Calculated properties

r2SCAN+SOC predicts that tetragonal RuZn₂Zr₃ [#139] (I4/mmm order with 67% unlike pairs) has a density of states within about 0.4 eV of the Fermi energy of 0.560 states/eV per atom.
DFT-r2SCAN gives monoclinic Hf₂OZr [#9] a formation energy per atom of -1.5 eV/atom.
PET-MAD-S 1.6 (machine-learned potential) predicts that trigonal C₃Ge₃Si₅Zr [#156] has a formation energy per atom of 0.2 eV/atom.
DD-PBE0 gives Sr2ZrSnO6 [P21/c] a calculated lowest direct bandgap of 6.504 eV.
rMS-RPBEl predicts that hexagonal TeZr [#186] has a V/N of 28 Å^3/atom. In the lab, TeZr (P-6m2) shows a volume of 23.68 Å³/atom (diffraction).
vdW-DF-C09 gives hexagonal ScZn₅ [#191] (remark: doubtful: it includes the strain energy of another functional's geometry) a formation energy per atom of -0.3 eV/atom.
LDA+U gives tetragonal F₅FeRb₂ [#123] (+3% uniaxial strain along [001], other dimensions held) a net magnetization of 0.0 μB per atom.
DFT-PBEsol predicts that Ti2RuNi2Pt5 [P4/mmm] has a formation energy per atom of -0.4 eV/atom.
DFT-r2SCAN gives SrSbS4 [P-1] (-1.5% biaxial strain in the (001) plane) a V/N of 25 Å^3/atom.
DFT (LDA) gives orthorhombic CdKS₄SnTl [#23] (remark: doubtful: it includes the strain energy of another functional's geometry) a formation energy per atom of -0.7 eV/atom.
DFT-r2SCAN predicts that rhombohedral CoGeSr₂ [#160] (-1% uniaxial strain along [0001]) has an average transverse strain of 0.086 %.
HSEsol predicts that tetragonal InRu₂Y₃ [#123] (-1% uniaxial strain along [100]) has a V/N of 21 Å^3/atom.
DFT-r2SCAN predicts that hexagonal AlIrY [#189] has a V/N of 19 Å^3/atom.
rSCAN predicts that tetragonal PtW₈ [#139] (remark: doubtful: it includes the strain energy of another functional's geometry) has a formation energy per atom of 0.1 eV/atom.
vdW-DF-C09 gives orthorhombic Ba₃SSe₂ [#71] (+1.5% shear strain between [001] and [100]) (remark: doubtful) an electron effective mass of 0.39 mₑ.
PET-OMat-S (machine-learned potential) predicts that orthorhombic Co₂IrW [#63] (+1.6% biaxial strain in the (010) plane, other dimensions held) has a total energy per atom referenced to zero strain of 12.72 meV/atom and an average in-plane stress (tensile positive) of 9.646 GPa.